SCAN+rVV10 gives Rb2KTcO4 (space group I-4) a theoretical smallest direct gap of 1.408 eV. r2SCAN+SOC gives the Au3Pt (11-20) surface (space group R-3m) (5.7-Å-thick slab) (remark: doubtful: it includes the strain energy of another functional's geometry) a surface energy of 1.40 J/m2. rVV10 gives Sn2NbSe3S3 (space group Cm) an energy of formation of -0.56 eV/atom. r2SCAN predicts that Ni5PdSe8 (space group I-4m2) has a lattice constant a of 7.102 Å and a lattice constant c of 10.04 Å. LDA predicts that NbTl2CsTe4 (space group I-42m) (remark: doubtful) has a hole mass (harmonic mean over directions) of 0.539 m_e. HSE06 predicts that substitutional rhodium on the indium site in wurtzite InN (substitution level 1/18) has a theoretical gap between filled and empty levels of 0.000 eV. TASK gives tetragonal antiperovskite Li2HOCl a mean electron mass of 0.55 m_e. HSE06+D3 predicts that a 2D form of Mo2S3Se (space group Pmc2_1) (3-layer stack) has a theoretical band gap of 1.28 eV. In experiments on Mo2S3Se (alloy, P63/mmc), the optical gap is 1.79 eV (1 layer, photoluminescence).